We ran PBE on a V_C (q = 0) center in B5CLa (space group P4mm) (56-atom supercell, elemental reference states) and found that its formation energy is 0.5 eV.
When a V_Mn (q = 0) center in manganese boride MnB2 (space group P6/mmm) (supercell of 24 atoms, under manganese-rich conditions) is calculated with PBE (remark: not the ground state), the formation energy is 1.1 eV.
We ran LDA on a F_O center (next to 1 Mg and 3 Zn) in ordered Mg0.25Zn0.75O (space group Amm2) (1 of 16 replaced) and found that its calculated widest DOS gap near the Fermi level EF is 1.206 eV and its calculated HOMO-LUMO energy gap ΔEHL is 0.000 eV. Measurements on Mg0.25Zn0.75O (alloy, P63mc) find a band gap of 3.83 eV (film, optical absorption).
We ran r2SCAN+rVV10 on a Bi_Hf center in baddeleyite-type HfO2 (1 of 8 replaced) (remark: doubtful: it includes the strain energy of another functional's geometry) and found that its ΔE_sub is 9.1 eV.
When a nanosheet of ordered Hf0.5Zr0.5Se2 is calculated with PBEsol, the electron affinity is 5.2 eV.
When a sheet of α-SnO (space group P4/nmm) (3 layers) is calculated with r2SCAN+rVV10, the calculated direct band gap is 2.169 eV. Measurements on bulk SnO (P4/nmm) find a smallest direct gap of 2.27 eV.
When ordered Sr2Hf0.5Zr0.5O4 (space group P2/m) is calculated with PBE, the electron effective mass is 0.62 mₑ.
When A15 V3Si (space group Pm-3n) is calculated with PBE (remark: doubtful), the electronic density of states near the Fermi level (within about 0.4 eV) is 1.156 states/eV per atom.